{"compound": "MgZn2Se3", "space_group": "No. 44", "method": "DFT-PBEsol", "remark": "without LO-TO splitting", "ω_max(Γ) [1/cm]": 293}
{"compound": "Zr3CN2", "space_group": "No. 12", "system": "50% unlike-species pairs, C2/m ordering", "method": "DFT-r2SCAN", "lattice parameter a [Å]": 10.36, "cell parameter along the b axis [Å]": 4.622, "length of lattice vector c [Å]": 6.557, "D_calc [g/cc]": 6.994, "mean nearest-neighbor separation [Å]": 2.295, "interaxial angle β in the conventional cell [°]": 108.4}
{"compound": "Pb2FeCoO6", "space_group": "Fm-3m", "method": "DFT (LDA)", "remark": "doubtful", "D(E) averaged from about 0.2 eV below to about 0.2 eV above EF [states/eV per atom]": 0.642}
{"compound": "ordered Ge2.5Sn0.5N4", "space_group": "No. 6", "system": "(100) in-plane biaxial strain of -0.5%", "method": "DFT-r2SCAN", "electron effective mass [m0]": 0.23}
{"compound": "MgHgCu", "space_group": "No. 74", "method": "r2SCAN+D3(BJ)", "D(E) averaged from about 0.2 eV below to about 0.2 eV above EF [states/eV per atom]": 0.295}
{"compound": "NiAs2", "space_group": "Fm-3m", "system": "+1.5% uniaxial strain along [110], other dimensions held", "method": "DFT-PBE", "lowest Γ-point phonon frequency excluding acoustic modes (imaginary reported as negative) [1/cm]": 147.4}
{"compound": "NaCl-type sodium bromide", "method": "PET-OMat-S+D3(BJ) (machine-learned potential)", "ΔHf [eV/atom]": -1.83, "experiment": "formation enthalpy -361.8 kJ/mol (298 K)"}
{"compound": "HfWO5", "space_group": "C2", "system": "+1.2% biaxial strain in the (100) plane", "method": "DFT-r2SCAN", "electron effective mass [m0]": 2.27}
{"compound": "Cu3AgBr4", "space_group": "No. 215", "system": "(001) in-plane biaxial strain of -2%", "method": "CHGNet 0.3.0+D3(BJ) (machine-learned potential)", "energy relative to the unstrained structure [meV per atom]": 0.071, "average of the two in-plane principal stresses (tension taken as positive) [GPa]": -0.077}
{"compound": "ordered Mg0.5Zn0.5O", "space_group": "No. 166", "method": "GLLB-SC", "theoretical bandgap [eV]": 4.60, "experiment": "Mg0.5Zn0.5O (alloy): band gap 4.5 eV (film, metastable solid solution)"}
{"compound": "TiTaNbRu3", "space_group": "No. 38", "system": "(010) in-plane biaxial strain of -2.4%", "method": "DFT-PBEsol", "D(E) averaged from about 0.2 eV below to about 0.2 eV above EF [states/eV per atom]": 0.812, "energy relative to the unstrained structure [meV per atom]": 21.78, "average of the two in-plane principal stresses (tension taken as positive) [GPa]": -9.434}
{"compound": "Hf3Si3N8", "space_group": "R3", "method": "rev-vdW-DF2", "hole effective mass (harmonic mean over directions) [m0]": 1.820}
{"compound": "ordered Hf0.5Ti0.5O2", "space_group": "No. 113", "method": "DFT-PBE", "lattice parameter a [Å]": 4.755, "length of lattice vector c [Å]": 6.201, "D_calc [g/cc]": 6.877, "mean nearest-neighbor separation [Å]": 1.986, "shortest Ti–neighbor distance in the first coordination shell [Å]": 1.950, "distance from Ti to its farthest first-shell neighbor [Å]": 2.033, "experiment": "Hf0.5Ti0.5O2 (Pbcn): density 7.21 g/cm³"}
{"compound": "SiO2 (silicon dioxide)", "space_group": "No. 46", "system": "pressure: 8 GPa", "method": "DFT-PBEsol", "cell volume per atom [Å^3/atom]": 12.4, "experiment": "SiO2 (P3221) at ambient pressure: volume 12.55 Å³/atom (diffraction)"}
{"compound": "Ta2HfC3", "space_group": "No. 139", "method": "AM05", "theoretical bandgap [eV]": 0.00}
{"compound": "BiSbO4 (bismuth antimonate)", "space_group": "No. 65", "method": "vdW-DF-cx", "ΔHf [eV/atom]": -1.22}